Simulation summary

When W2S3Se (space group Cm) (+2% biaxial strain in the (100) plane) is calculated with DFT-LDA (remark: doubtful: it includes the strain energy of another functional's geometry), the energy relative to the unstrained structure is 21.44 meV/atom. We ran SCAN on ZrHf2Sr3O9 (space group P4/mmm, #123) (ε_biax = -3% in the (001) plane) and found that its theoretical band gap Eg is 4.08 eV. We ran RPBE+D3 on sphalerite zinc monoselenide (ε_biax = -2% in the (001) plane) and found that its mean atomic volume is 22.4 A^3/atom. As measured, unstrained ZnSe (F-43m) has a volume of 22.76 Å³/atom (diffraction). We ran PBE+D3(BJ) on W4Se7S (space group Cm) and found that its minimum first-shell coordination distance d_min of Se is 2.531 angstrom and its maximum first-shell bond length around selenium is 2.543 angstrom. We ran GGA-PBE on AlAg6Sb (space group Pmm2, #25) (ε_[010] = +2%, uniaxial) and found that its unit-cell parameter a is 4.747 angstrom, its length of lattice vector b is 6.161 angstrom, its cell length c is 5.090 angstrom, its mass per unit volume is 8.878 g/cm^3, its mean nearest-neighbour distance is 2.890 angstrom and its minimum first-shell coordination distance d_min of Al is 2.874 angstrom. We ran GGA-PBEsol on BaSrRu2O6 (space group Amm2) (+1.6% uniaxial strain along [100]) and found that its unit-cell parameter a is 7.580 angstrom, its length of lattice vector b is 3.242 angstrom, its cell length c is 10.23 angstrom, its mass per unit volume is 6.909 g/cm^3, its mean nearest-neighbour distance is 2.116 angstrom and its minimum first-shell coordination distance d_min of Sr is 2.534 angstrom. We ran PET-OMat-S (machine-learned potential) on W3Hf2Si10 (space group C2/m) and found that its Hill-averaged shear modulus GH is 107.8 GPa, its Young's modulus (Voigt–Reuss–Hill average) is 267.3 GPa, its ν (Hill average) is 0.240, its longitudinal acoustic velocity (polycrystalline average) is 5.917 km s⁻¹, its transverse wave speed cT in a polycrystalline solid is 3.459 km s⁻¹ and its Debye temperature from elastic wave velocities is 467.0 K. We ran r2SCAN+rVV10 on beta-H2CoO2 (ε_biax = +1.6% in the (0001) plane) and found that its mean atomic volume is 7.7 A^3/atom. When a nanosheet of plumbous iodide is calculated with PET-OMat-S (machine-learned potential), the mean in-plane stiffness (2D Young's modulus) is 13.15 N/m. When Sn2NCl (space group P-4m2, #115) is calculated with r²SCAN (remark: doubtful: it includes the strain energy of another functional's geometry), the heat of formation is -0.09 eV per atom. When WVSeTe3 (space group P3m1) (on the lattice of WMoSeTe3) is calculated with GGA-PBE, the maximum site-projected spin moment is 1.129 Bohr magnetons. When SnCdMg3SiO8 (space group R3m, #160) is calculated with MACE-MPA-0 (machine-learned potential), the Hill-averaged shear modulus GH is 62.85 GPa, the Young's modulus (Voigt–Reuss–Hill average) is 165.5 GPa, the C11 is 238.8 GPa, the C12 is 110.2 GPa, the C13 is 101.0 GPa and the C33 is 249.6 GPa. When titanium orthosilicate (space group Cmmm, #65) (same cell size and shape as SnSiO4) is calculated with GGA-PBEsol, the theoretical band gap Eg is 0.99 eV. When aluminium orthophosphate (space group Pnma, #62) is calculated with r²SCAN, the mass per unit volume is 3.430 g/cm^3, the mean nearest-neighbour distance is 1.572 angstrom, the unit-cell parameter a is 8.388 angstrom, the length of lattice vector b is 6.133 angstrom, the cell length c is 4.590 angstrom and the ⟨dNN⟩ (Al site, 6-fold coordination) is 1.932 angstrom. Experiment gives AlPO4 (phase not stated) a density of 2.6 g/cm³ (298 K). We ran GGA-PBEsol on Ni2KSe2 (space group I4/mmm, #139) (ε_biax = +2.4% in the (001) plane) and found that its unit-cell parameter a is 3.969 angstrom, its cell length c is 12.38 angstrom, its mass per unit volume is 5.354 g/cm^3, its mean nearest-neighbour distance is 2.553 angstrom, its minimum first-shell coordination distance d_min of Se is 2.353 angstrom and its maximum first-shell bond length around selenium is 2.353 angstrom. In experiments on unstrained Ni2KSe2 (I4/mmm), a = 3.909, c = 13.412 Å (300 K, diffraction). When zinc-blende GaN (space group F-43m) (-1.2% biaxial strain in the (001) plane) is calculated with GGA-PBEsol, the mean atomic volume is 11.2 A^3/atom. Experimentally, unstrained GaN (P63mc) has a volume of 11.52 Å³/atom (diffraction). When wurtzite CdTe (space group P63mc) (at 1.5 GPa) is calculated with GGA-PBEsol (remark: without LO-TO splitting), the highest phonon wavenumber at q = 0 (without LO–TO splitting) is 154 cm⁻¹. Measurements on CdTe (F-43m) at ambient pressure find a highest zone-centre phonon of 141 cm⁻¹ (Raman scattering). We ran PET-OMat-S (machine-learned potential) on Sn3CdO4 (space group Pm-3m, #221) (remark: without LO-TO splitting) and found that its highest phonon wavenumber at q = 0 (without LO–TO splitting) is 174 cm⁻¹. We ran r²SCAN on SnK2As2 (space group Ibam, #72) and found that its theoretical band gap Eg is 1.32 eV. We ran TPSS on ZnY2P2Br2 (space group R3m, #160) (remark: doubtful: the gap is so narrow that the bands may be inverted) and found that its CBM effective mass is 0.21 m_0. When MoW3Se4Te4 (space group Pmm2, #25) is calculated with PET-OMat-S+D3(BJ) (machine-learned potential) (remark: without LO-TO splitting), the highest phonon wavenumber at q = 0 (without LO–TO splitting) is 311 cm⁻¹. We ran PBE0 on TiGeO4 (space group Cmmm, #65) (under 7.5 GPa) and found that its theoretical band gap Eg is 3.57 eV. When delta2-molybdenum mononitride is calculated with GGA-PBEsol, the mean atomic volume is 9.9 A^3/atom. Measurements on MoN (P63mc) find a volume of 10.01 Å³/atom (diffraction). When GeSi3O8 (space group C2/m, #12) (ε_biax = +2% in the (100) plane) is calculated with GGA-PBEsol, the lowest q = 0 optical phonon frequency ν_opt (minus sign if imaginary) is 218.7 cm⁻¹, the relative permittivity εr (electronic contribution, averaged over directions) is 3.750 and the n∞ (orientational average) is 1.936. When PtNa2O2 (space group Immm, #71) is calculated with DFT-LDA, the mean atomic volume is 12.9 A^3/atom. Experimentally, it has a volume of 13.71 Å³/atom (diffraction). We ran GLLB-SC on ditantalum pentoxide (space group Cmmm, #65) (ε_biax = +2% in the (100) plane, all other strains zero) (remark: doubtful) and found that its hole effective mass mh* harmonically averaged over directions is 2.475 m_0. We ran HSE06@PBE on SnGeSi4O12 (space group C2, #5) (ε_biax = -1% in the (001) plane) and found that its theoretical band gap Eg is 5.53 eV. When a nanosheet of H2FeO2 (strained +1% along both in-plane axes) is calculated with HSE, the electron affinity is 1.08 eV. When W3Cu (space group Fm-3m, #225) is calculated with PW91, the mean atomic volume is 15.3 A^3/atom. When Ga5P3As2 (space group R3m, #160) (ε_[0001] = +1%, uniaxial) is calculated with CHGNet 0.3.0 (machine-learned potential), the mean atomic volume is 21.9 A^3/atom. We ran MACE-MPA-0+D3(BJ) (machine-learned potential) on BiSbTe2 (space group P3m1, #156) (ε_[1-100] = +1.2%, uniaxial) and found that its energy relative to the unstrained structure is 0.520 meV/atom and its σ (uniaxial, tension positive) is 0.425 GPa. We ran DFT-LDA on Sn4S2SeTe (space group Pm, #6) (ε_biax = -1.5% in the (001) plane) and found that its mean atomic volume is 25.3 A^3/atom.